formula	space group	case	method	remark	result	experiment
MgZn2SSe2	Imm2, #44	(0 1 0) surface plane, 10.0 Å thick	r2SCAN meta-GGA	-	theoretical lowest direct bandgap 2.583 eV	-
Ba2InGaO5	Ima2, #46	-	HSE06 hybrid DFT	-	theoretical width of the largest electronic gap close to EF 2.993 eV; theoretical gap between the highest occupied and lowest unoccupied levels 2.993 eV	-
BaGa2Ge2	Cmcm, #63	(0 1 0) surface plane, 10.7 Å thick	r2SCAN meta-GGA	-	surface energy σ 0.73 J/m^2	-
Hf3ZrTiSe10	-	Cl_Se (site 2 of 10) in a sheet, 1 in every 20 substituted	DFT (PBEsol)	doubtful: it relaxed to a cell whose proportions differ from the given one's by over 8%	substitutional energy -0.86 eV	-
Fe4Co4SiGe3	Pm	-	PET-OMat-S (machine-learned potential)	-	B0 160 GPa	-
9R perovskite barium metasilicate	-	-	DFT (PBEsol)	-	elastic stiffness coefficient c44 73.23 GPa; polycrystalline Poisson's ratio ν (Hill average) 0.238; vL (polycrystal) 6.691 km s⁻¹; polycrystalline transverse sound velocity 3.921 km s⁻¹; Debye temperature (elastic) 570.4 K	-
Pd9Al2Bi	P4/mmm, #123	Ni_Pd (site 1 of 4), 1 in every 36 substituted	r2SCAN meta-GGA	-	density of electronic states g(E) within roughly 0.4 eV on either side of the Fermi level 0.563 states/eV per atom	-
Zr2Rh2Ag	P4/mbm, #127	-	DFT (PBEsol)	-	enthalpy of formation -0.58 eV atom⁻¹	-
Ag2HgI4	I-42m	(101) surface, 11.3 Å film	HSE06 hybrid DFT	-	theoretical energy band gap 2.69 eV	Ag2HgI4 (I-4): band gap = 2.45 eV (nanostructure, diffuse reflectance)
Ni6In2C	P4/mmm, #123	-	r2SCAN+rVV10	-	density of electronic states g(E) within roughly 0.4 eV on either side of the Fermi level 0.615 states/eV per atom	-
CaMgCu	P2_1/c, #14	-	PET-MAD-S 1.6 (machine-learned potential)	-	B0 40 GPa	-
Sn2Se3Te	Pm	sheet, 1 layer	mBEEF	doubtful	electron affinity 5.59 eV	-
Heusler YAu2In	Fm-3m, #225	(1 1 0) surface plane, 7.3 Å thick	r2SCAN meta-GGA	-	work function Φ 3.87 eV	-
ScZr2Au6	C2/m, #12	(0 1 0) surface plane, 15.3 Å thick	DFT (PBEsol)	-	theoretical energy band gap 0.00 eV	-
Hf2TiO6	P4_2/mnm, #136	(0 0 1) surface plane, 9.4 Å thick	r2SCAN+D3(BJ)	-	ionization potential (IP) 5.52 eV	-
Hf2Pt2GaBi	I-42d, #122	(1 1 0) surface plane, 4.5 Å thick	r2SCAN+D3(BJ)-ATM	-	work function Φ 4.10 eV	-
HfZr12Al3	P4/mmm	neutral Zr vacancy (site 2 of 5), 32-atom cell	r2SCAN meta-GGA	-	density of electronic states g(E) within roughly 0.4 eV on either side of the Fermi level 1.003 states/eV per atom	-
IrInO4	P21/c	-	revTPSS	-	density of electronic states g(E) within roughly 0.4 eV on either side of the Fermi level 0.536 states/eV per atom	-
GaAl2B2N5	Imm2, #44	-	DFT (PBEsol)	-	enthalpy of formation -1.04 eV atom⁻¹	-
NbIr2	I41/amd	(001) surface, 18.0 Å film	v2-sregTM	-	work function Φ 4.94 eV	-
PtPd6Au2	C2/m, #12	Va_Pd[0] (next to 1 Au, 8 Pd and 3 Pt), 36-atom simulation cell, with respect to the elemental phases	SevenNet-l3i5 (machine-learned potential)	-	E_form 1.18 eV	-
InAl3P2As2	Amm2, #38	Va_Al[0] (site 1 of 2), 32-atom simulation cell, with respect to the elemental phases	PET-OMat-S (machine-learned potential)	-	E_form 3.08 eV	-
Mg6Ga5N	R-3c, #167	-	PET-OMat-S (machine-learned potential)	-	enthalpy of formation -0.21 eV atom⁻¹	-
LaScPt2Zn	I-4m2, #119	(1 0 0) surface plane, 8.1 Å thick	MS-B86bl	doubtful: it includes the strain energy of another functional's geometry	surface energy σ 1.19 J/m^2	-
InGa2Al5As8	Cm	neutral Al vacancy (site 1 of 5), 32-atom cell	DFT (PBEsol)	-	theoretical width of the largest electronic gap close to EF 0.720 eV; theoretical gap between the highest occupied and lowest unoccupied levels 0.000 eV	-
YTi2Co2	I4/mmm, #139	(1 0 0) surface plane, 4.1 Å thick	DFT (PBEsol)	-	density of electronic states g(E) within roughly 0.2 eV on either side of the Fermi level 1.093 states/eV per atom	-
SrCuGe	P63/mmc	neutral Ge vacancy, 24-atom cell, from the pure elements	r2SCAN+SOC	-	E_form 1.83 eV	-
YSnF7	P21	La substituting for Y, 1 in 4	HSE06 hybrid DFT	-	theoretical width of the largest electronic gap close to EF 7.479 eV; theoretical gap between the highest occupied and lowest unoccupied levels 7.479 eV	-
Cu2FeGeSe4	Fmm2, #42	Ga_Ge, 1 in every 4 substituted	HSE12s	-	total spin magnetic moment of the cell 0.039 μB; highest spin moment of any atom 3.548 μB	-
Fe2NiP	I-4, #82	(1 1 0) surface plane, 12.5 Å thick	DFT (PBEsol)	-	net spin moment 0.97 Bohr magnetons per atom	-
CoNb3S6	P6_322, #182	Sb_Nb (site 1 of 2), 1 in every 12 substituted	DFT (PBEsol)	-	substitutional energy 5.14 eV	-
LaPd2Sn2	C2/m, #12	(0 1 0) surface plane, 3.4 Å thick	r2SCAN+SOC	doubtful: it includes the strain energy of another functional's geometry	surface energy σ 1.30 J/m^2	-